Simulation summary

Formula, Symmetry, Case, Theory, Remark, Highest-frequency Γ mode without LO–TO splitting [cm-1], observed
Sn2ZnTe3, P-3m1, -, SevenNet-0 (machine-learned potential), without LO-TO splitting, 147, -
Bi1 Hf2 K1 O6, I-42m, -, MACE-MPA-0 (machine-learned potential), without LO-TO splitting, 748, -
1T-ZrS2, -, same cell size and shape as ZrSe2, PBE+D3(BJ), without LO-TO splitting, 303, unstrained ZrS2 (P-3m1): highest zone-centre phonon = 335 cm⁻¹ (Raman at room temperature)
HgSO4, F-43m, -, PBEsol, without LO-TO splitting, 1103, -
ordered Ge0.125Si0.875, P-43m, "ε_biax = -3.6% in the (001) plane, all other strains zero", PBE, without LO-TO splitting, 533, -
PdNiGeSi, Pm, -, SevenNet-0 (machine-learned potential), without LO-TO splitting, 334, -
beta-CoAl, -, -, PET-OMat-S (machine-learned potential), without LO-TO splitting, 326, -
Be1 Ga2 O4, P2_1/m, biaxially strained by +3.6% in the (001) plane, GFN1-xTB (tight binding), without LO-TO splitting, 660, -
ZrNb2, Fd-3m, -, PBEsol, without LO-TO splitting, 287, -
cubic ScN, -, "+1.5% [001] uniaxial strain, lateral dimensions fixed", optB88-vdW, without LO-TO splitting, 283, "ScN (Fm-3m): highest zone-centre phonon = 340.7 cm⁻¹ (film, spectroscopic ellipsometry)"
Mg1 Pb1 Se2, P3m1, -, vdW-DF2, without LO-TO splitting, 247, -
Hf1 O6 Pb2 Ta1, P4/mmm, -, MACE-MPA-0 (machine-learned potential), without LO-TO splitting, 612, -
β-NaS, -, uniaxially strained by -1% along [0001], PBE, without LO-TO splitting, 435, "unstrained NaS (P63/mmc): highest zone-centre phonon = 450 cm⁻¹ (powder, Raman)"
Hg1 Li1 Mg1 Pd1, F-43m, -, PBEsol, doubtful; without LO-TO splitting, 318, -
orthorhombic FeSe2, -, -, WC, without LO-TO splitting, 325, -
Ag1 Al1 Cu2, P3m1, -, PET-MAD-S 1.6 (machine-learned potential), without LO-TO splitting, 278, -